Simulation summary

* HfSeTe [P21/m]: HSEsol calculated smallest direct gap 0.513 eV
* α-HGaO2 [Pnma]: HSE12 calculated smallest direct gap 6.023 eV [measured: HGaO2 (Pnma): band gap = 5.27 eV (film)]